Calculated properties

In the lab, Cs2AgVS4 (Fddd) shows a = 5.846, b = 13.943, c = 24.241 Å (diffraction, on the paper's own axes). SCAN gives Cs2AgVS4 (space group Fddd) a lattice parameter a of 5.810 Å, a cell length b of 14.093 Å and a unit cell dimension c of 24.390 Å.
In experiments on Tm2ZnS4 (Pnma), the band gap is 3.6 eV (olivine type). G₀W₀@r²SCAN gives olivine-type Tm2ZnS4 (using the r²SCAN-relaxed structure) (remark: 4f levels left out) a calculated minimum direct band gap of 4.06 eV.
Experimentally, YAlO3 (Pnma) has a bulk modulus of 192 GPa (isothermal equation of state from diffraction to 8.8 GPa). PET-OMat, Reuss's bound at 300 K, on a structure that the potential relaxed and DFT didn't gives orthorhombic YAlO3 a bulk elastic modulus of 182 GPa.
r²SCAN0 gives HfGeO4 (space group I41/a) a calculated energy band gap of 7.6 eV.
vdW-DF3-opt2 gives CrB-type ScSi an E_form of -0.9 eV/atom.
r²SCAN+D3 gives LaTe3 (space group No. 63) a cell volume per atom of 32 A^3/atom.
Experiment gives SrO (Fm-3m) a volume of 17.18 Å³/atom (diffraction). rVV10 predicts that B1 SrO has a cell volume per atom of 18 A^3/atom.
Experimentally, Sr(NO3)2 (Pa-3) has an electronic permittivity of 2.46. DFT-HSE06 gives Sr(NO3)2 (space group No. 205) (using the r²SCAN-relaxed structure) (remark: on the structure from r²SCAN) an electronic part of the relative permittivity (εel) of 2.42.
vdW-DF2 predicts that Cr5B3 (space group No. 140) has a net magnetization of 0.0 Bohr magnetons per atom.
When Cr2O3 (R-3c) is measured, the ordered moment is 2.76 μB (for Cr, extrapolated to 0 K). rev-vdW-DF2 gives corundum-type Cr2O3 a μ_spin(Cr) of 2.19 μB.
DFT-PBEsol predicts that YNiSb (space group No. 216) has an E_form of -1.0 eV/atom.
As measured, GaAs (F-43m) has a refractive index of 3.5 (approximate). r²SCAN+D3 gives GaAs (remark: of the electrons alone, at long wavelengths) an index of refraction (n) of 3.38 and an optical birefringence of 0.000.
Experimentally, K2B6O10 (phase not stated) has a formation enthalpy of -1107.4 kcal/mol (polycrystal, 298 K, solution calorimetry). DFT-r2SCAN gives KB3O5 (space group No. 14) an E_form of -2.6 eV/atom.
In experiments on Ta3N5 (Cmcm), the volume is 12.73 Å³/atom (diffraction). DFT-r2SCAN predicts that anosovite-type Ta3N5 has a cell volume per atom of 13 A^3/atom.
When NaBH4 (P42/nmc) is measured, the bulk modulus is 22.2 GPa (tetragonal). BEEF-vdW predicts that NaBH4 (space group No. 137) has a bulk elastic modulus of 19 GPa.
DFT-HSE06 gives chalcopyrite ZnGeAs2 an elastic tensor component C33 of 108 GPa, an elastic tensor component C44 of 56.2 GPa and an elastic tensor component C66 of 54.5 GPa.
In the lab, BaTm2ZnO5 (Pnma) shows a static permittivity of 16.1 (at 9.9 GHz). HSE06+D3 gives BaTm2ZnO5 (space group No. 62) a static dielectric constant of 17.
revPBE gives franklinite (ZnFe2O4) (remark: in its own antiferromagnetic order) a net magnetization of 0.0 Bohr magnetons per atom.
Experiment gives BaMnO3 (P63mc) a highest zone-centre phonon of 660 cm⁻¹ (single crystal, 295 K, Raman). PET-OMat, harmonic, on a structure that the potential relaxed and DFT didn't gives BaMnO3 (space group No. 186) (remark: without LO-TO splitting) a maximum zone-center phonon frequency (no LO-TO splitting) of 638 1/cm.
revPBE+D3 predicts that Co3Al2Si3O12 (space group No. 230) (remark: D3 may have made this false) has a μ_spin(Co) of 2.56 μB.
In the lab, IrGe (Pnma) shows a volume of 15.37 Å³/atom (diffraction). PET-OMat (a learned potential that was trained on PBE), at its own relaxed structure and not DFT's predicts that IrGe (space group No. 62) has a cell volume per atom of 16 A^3/atom.
PBE0 predicts that La4Cu6MnS10 (space group No. 2) has a lattice parameter a of 6.642 Å, a cell length b of 7.309 Å, a unit cell dimension c of 8.804 Å, a lattice angle α of 83.51 degrees, a unit-cell angle β of 74.52 degrees and a γ of 89.93 degrees.
Experimentally, MnGeO3 (Pbca) has a volume of 12.07 Å³/atom (diffraction). B3LYP predicts that MnGeO3 (space group Pbca) has a cell volume per atom of 13 A^3/atom.
r²SCAN+D3 gives Li3NiCoMnO6 (space group No. 5) (remark: in its own antiferromagnetic order) a net magnetization of 0.0 Bohr magnetons per atom.
Experimentally, UO (Fm-3m) has a = 4.92 Å (NaCl type, 298 K). optB86b-vdW gives rock salt UO a lattice parameter a of 4.834 Å.
CAM-B3LYP predicts that double perovskite Ba2MgWO6 (using the r²SCAN-relaxed structure) has a calculated minimum direct band gap of 7.54 eV.
As measured, LaSi (Pnma) has a formation enthalpy of -130 kJ/mol, or -0.65 eV/atom (298 K). DFT-r2SCAN gives FeB-type LaSi (space group Pnma) an E_form of -0.8 eV/atom.
vdW-DF2 predicts that KIn(TeO3)2 (space group No. 62) has an E_form of -1.5 eV/atom.
As measured, TlBr (Pm-3m) has a zone-centre TO phonon of 43 cm⁻¹ (table mostly at 300 K). DFT-HSE06 gives CsCl-type TlBr (remark: too near zero to be told from an imaginary frequency; without LO-TO splitting) a maximum zone-center phonon frequency (no LO-TO splitting) of 20 1/cm.
PET-OMat, harmonic, on a structure that the potential relaxed and DFT didn't predicts that V2GeC MAX phase (remark: without LO-TO splitting) has a maximum zone-center phonon frequency (no LO-TO splitting) of 651 1/cm.
Experimentally, K3SmAs2S8 (C2/c) has a volume of 27.49 Å³/atom (220 K, diffraction). LAK gives K3SmAs2S8 (space group No. 15) a cell volume per atom of 28 A^3/atom.
As measured, LaV2Al20 (Fd-3m) has a = 14.622 Å (CeCr2Al20-type cubic, powder, 300 K, X-ray diffraction). r²SCANh predicts that LaV2Al20 (space group Fd-3m) has a lattice parameter a of 14.466 Å.